Simulation summary

formula & symmetry & method & bulk modulus B [GPa] & expt. \\
\hline
Rb2Mo6Se3S3 & P-6 & r²SCAN+rVV10 & 40 & - \\
Ag3BO3-II & R-3c, rhombohedral & DFT-r2SCAN & 76 & - \\
hexagonal HfTaBe2B2 & P6_3/mmc, hexagonal & DFT-r2SCAN & 218 & - \\
orthorhombic GdFeB2 & Pnma, orthorhombic & DFT-r2SCAN & 147 & - \\
orthorhombic YBO3 & P2_12_12_1, orthorhombic & DFT-r2SCAN & 156 & YBO3 (monoclinic pseudo-vaterite, C2/c): bulk modulus 164 GPa (high-pressure powder XRD) \\
orthorhombic SrTaCrB6 & Imm2, orthorhombic & DFT-r2SCAN & 189 & - \\
VBO4 & I41/amd & DFT-PBE & 248 & - \\
L12 ScPt3 & Pm-3m & DFT-PBE & 200 & - \\